Simulation summary

compound	symmetry	experimental value	theory	remark	highest optical phonon frequency at Γ [cm⁻¹]
KTeF5	Pbcm	-	r²SCAN	without LO-TO splitting	622
LiSr2ReN4	P21/m	-	r²SCAN	without LO-TO splitting	972
BaMnPF	P4/nmm	-	r²SCAN	without LO-TO splitting	319
CrSO4·5H2O	P-1	-	r2SCAN+U+rVV10	without LO-TO splitting	3654
magnesium gallium aluminum oxide MgGaAlO4	P4122	-	r²SCAN	without LO-TO splitting	751
iron silicide FeSi2	Cmce	-	r²SCAN	without LO-TO splitting	526
gold chromium selenide AuCr2Se4	Fd-3m	-	r²SCAN	without LO-TO splitting	269
C2H3BF4LiN	P21/c	-	r2SCAN+rVV10	without LO-TO splitting	3148
bismuth manganese oxide BiMnO3	C2/c	highest zone-centre phonon = 637 cm⁻¹ (at 300 K, by Raman spectroscopy, on a single crystal)	r2SCAN+U	without LO-TO splitting	588
YBO3	Cmcm	-	r²SCAN	without LO-TO splitting	1207
CsNdTe2	R-3m	-	r2SCAN+rVV10	without LO-TO splitting	146
LiMo2O5(AsO4)	Pmmn	-	r²SCAN	without LO-TO splitting	1038
AgTiVO5	C2/c	-	r²SCAN	has imaginary modes; without LO-TO splitting	914
SrZrGeO5	C2/c	-	r²SCAN	without LO-TO splitting	856
V2OF7	Cm	-	r2SCAN+U+rVV10	without LO-TO splitting	1097
barium cobalt niobium oxide Ba4CoNbO8	Cmmm	-	r2SCAN+U	without LO-TO splitting	738